Computed values

Sn$_{2}$ZrHfO$_{6}$ in R3m was studied in DFT-PBEsol, where its bulk modulus K equals 124 GPa. Within PET-OMat-S (machine-learned potential), Fe3CoPt3 in Cm is found to have a bulk modulus K of 152 GPa. Within AM05, CoAgSnSb in Pmn2$_{1}$ is found to have a net magnetic moment μ of 0.1 μB per atom. Within DFT-PBE, PbCaF$_{4}$ in R$\bar{3}$m is found to have a volume of 16 Å³ per atom. In$_{3}$AlN$_{4}$ in Pm was studied in LAK, where its directional harmonic mean hole mass ⟨1/m$_{h}$*⟩⁻¹ equals 0.364 m_0. Within DFT-PBEsol, C14 HfAl$_{2}$ (+2% (0001) biaxial strain) is found to have an E(ε) − E(0) of 11.12 meV atom⁻¹ and an average of the two in-plane principal stresses (tension taken as positive) of 5.137 GPa. Within DFT-PBEsol, Sc$_{2}$Au$_{2}$O$_{3}$Se$_{3}$ in C2 (+1% strain along the [100] axis, no transverse cell relaxation) (remark: doubtful: the gap is so narrow that the bands may be crossed or inverted) is found to have a computed E$_{gap}$ of 0.0 eV. Within DFT-PBE, InHF$_{2}$ in P4/mmm is found to have an a of 4.254 angstrom, a unit cell dimension c of 3.709 angstrom, a density ρ of 3.805 g/cm^3, a mean NN distance of 1.991 angstrom, a minimum first-shell distance around F of 2.127 angstrom and a longest F bond length in the first coordination shell of 2.127 angstrom. A sheet of Sb4S3Se3 (+1% biaxial strain in its plane) was studied in DFT (LDA) (remark: doubtful), where its electron affinity (EA) equals 4.7 eV. Within PET-OMat-S (machine-learned potential), HfTiO4 in Pc (+0.5% biaxial strain in the (001) plane) is found to have a volume of 11 Å³ per atom. Within PET-OMAD-S (machine-learned potential), InAl$_{4}$P$_{5}$ in R3m is found to have a lowest optical-branch frequency at the BZ center (negative for an imaginary mode) of 47.83 1/cm. CuFeRh$_{2}$F$_{12}$ in P$\bar{1}$ was studied in AM05, where its net magnetic moment μ equals 0.4 μB per atom. Within DFT-PBE, SrHfZn6Ge3 in P-6 (remark: doubtful: it includes the strain energy of another functional's geometry) is found to have a heat of formation of -0.2 eV per atom. In experiments on ZnS (F-43m), the highest zone-centre phonon is 276.9 cm⁻¹ (inelastic neutron scattering at room temperature). 2H-ZnS was studied in DFT-PBEsol (remark: without LO-TO splitting), where its maximum zone-center phonon frequency (no LO-TO splitting) equals 336 1/cm. Experimentally, Si (diamond cubic, Fd-3m) at ambient pressure has a highest zone-centre phonon of 520.4 cm⁻¹ (Raman spectroscopy). BC8 Si (at 3 gigapascals) was studied in SCC-DFTB (tight binding) (remark: without LO-TO splitting), where its maximum zone-center phonon frequency (no LO-TO splitting) equals 481 1/cm. Within SCAN, NaAlTe$_{2}$ in I4/mcm (remark: doubtful) is found to have a directional harmonic mean hole mass ⟨1/m$_{h}$*⟩⁻¹ of 0.513 m_0.